First-principles data

Crystal, Space group, Case, Method, Remark, Result, observed
In2GaNSb2, "I-4m2, tetragonal", "(100) surface, 6.1 Å film", PBE+D3, doubtful: it includes the strain energy of another functional's geometry, surface energy σ 0.59 J/m², -
ε-Ti2N, -, "(100) surface, 4.9 Å film", PET-OMAD-S (machine-learned potential), -, surface energy σ 2.41 J/m², -
Ti4AlC2Sb, "P-6m2, hexagonal", "Ge_Al, 1 in 4", PET-OMat-S (machine-learned potential), -, substitutional energy -0.51 eV, -
CuSe, "Pmmn, orthorhombic", -, LDA, -, mean atomic volume 17.4 Å3/atom, CuSe (P63/mmc): volume 19.31 Å³/atom (diffraction)
CoAg2Cu, "C2/m, monoclinic", "(010) surface, 6.7 Å film", PW91, -, net magnetic moment μ 0.44 μB/atom, -
HfN, "I4/mmm, tetragonal", under -1% of biaxial strain in the (001) plane, PBEsol, -, a 3.143 Å; unit-cell edge length c 4.505 Å, -
Hf2SnS6, "C2/m, monoclinic", "two-dimensional crystal, 1 layer", r2SCAN+D3(BJ), -, electron band mass 0.47 m_0, -
zinc-blende GaAs, F-43m, "neutral Ga vacancy, 32-atom cell, As-rich", r2SCAN, doubtful: it includes the strain energy of another functional's geometry, formation energy E_f 3.18 eV, -
GaVSe4, "C2, monoclinic", -, PBE0, -, theoretical band gap 1.38 eV, -
ZrTa2Si6, C222, -, MACE-MPA-0 (machine-learned potential), -, mean atomic volume 15.0 Å3/atom, -
HfGeO4, I41/a, "(001) surface, 7.8 Å film", HSE06@PBE, -, theoretical band gap 5.55 eV, -
InGa3P4, P3m1, "(11-20) surface, 4.0 Å film", r2SCAN, -, IP 5.96 eV, -
c-BN, -, "(110) surface, 7.6 Å film", PBE, -, conduction band minimum below the vacuum level 4.16 eV, "BN (cubic, F-43m): electron affinity -0.3 eV"
MoReS4, "Pmma, orthorhombic", "two-dimensional crystal, 2 layers", PBE+D3(BJ), -, energy of cleavage 0.60 J/m², -
A15 Nb3Ge, -, "Sb_Ge, 1 in 8", PW91, doubtful, electronic DOS in a window of about ±0.4 eV centered on the Fermi energy 0.974 states/eV per atom, -
WS2, -, "S_W^× in a sheet, 36-atom cell", PBEsol, -, conduction band minimum below the vacuum level 4.84 eV, -
ThCr2Si2-type BaCo2As2, I4/mmm, "(101) surface, 7.6 Å film", PBE, -, electron work function 3.68 eV, -
Hf3ZrO8, I-42m, "neutral Zr-on-Hf antisite (site 2 of 2), 24-atom cell, from the pure elements", vdW-DF-cx, doubtful: it includes the strain energy of another functional's geometry, formation energy E_f 0.16 eV, -
NbWC2, "P-6m2, hexagonal", "W_Nb^×, 32-atom cell, from the pure elements", PBEsol, -, formation energy E_f 1.40 eV, -
Ca2Pd3AuSi4, "C222, orthorhombic", -, PET-MAD-S 1.6 (machine-learned potential), -, mean atomic volume 17.7 Å3/atom, -
Sc6CdIn, "P-6m2, hexagonal", "Al_In, 1 in 6", PBEsol, doubtful, electronic DOS in a window of about ±0.4 eV centered on the Fermi energy 1.340 states/eV per atom, -
InVP2Br2, "P-6m2, hexagonal", -, PBE+D3(BJ), -, a 3.670 Å; unit-cell edge length c 11.75 Å, -
ScTaO4, "Pc, monoclinic", "V_O^× (site 2 of 4), 24-atom cell", LDA, -, theoretical largest gap near EF 2.220 eV; theoretical energy of the lowest unoccupied state relative to the highest occupied state 0.611 eV, -
Mn2CoNi, "P4/mmm, tetragonal", -, PBEsol, -, wavenumber of the lowest-lying optical phonon at the Brillouin zone centre (negative if imaginary) 195.9 cm-1, -
Th4O4Se3S, "I4mm, tetragonal", -, SevenNet-0 (machine-learned potential), -, polycrystalline shear modulus in the Voigt-Reuss-Hill approximation 45.35 GPa; E_VRH 119.8 GPa; highest zone-center phonon frequency of the computed cell 477.1 cm-1; ΔH_mix relative to ThOSe (P4/nmm) and ThOS (P4/nmm) 3.145 meV per atom; Poisson's ratio (Voigt–Reuss–Hill average) 0.321; longitudinal sound velocity vl (polycrystalline) 4.335 km/s, -
BaS2, "C2/c, monoclinic", "V_S^×, 24-atom cell, S-rich", AM05, doubtful: it includes the strain energy of another functional's geometry, formation energy E_f 1.13 eV, -
InGaSSe, P3m1, "sheet, 3 layers", optB88-vdW, doubtful, conduction band minimum below the vacuum level 4.79 eV, -
t-HfO2, -, "(100) surface, 7.2 Å film", PBE, -, IP 5.87 eV, -
Ge2SiC, "P3m1, trigonal", -, GFN1-xTB (tight binding), -, electronic DOS in a window of about ±0.4 eV centered on the Fermi energy 0.149 states/eV per atom, -
SiO2, "P21, monoclinic", -, PBEsol, -, a 5.006 Å; b 8.333 Å; unit-cell edge length c 5.088 Å; theoretical density 2.159 g/cm^3; mean NN distance 1.615 Å; conventional unit-cell parameter β 119.4 deg, SiO2 (phase not stated): density 2.65 g/cm³ (crystalline)
Ge3As4, P-43m, -, PBE, -, polycrystalline shear modulus in the Voigt-Reuss-Hill approximation 28.33 GPa; E_VRH 71.03 GPa; elastic stiffness constant C11 78.30 GPa; elastic stiffness constant C12 32.88 GPa; elastic stiffness constant C44 32.85 GPa; Poisson's ratio (Voigt–Reuss–Hill average) 0.254, -
MnNiSe2, R3m, "sheet, 2 layers", LDA, -, net magnetic moment μ 0.82 μB/atom, -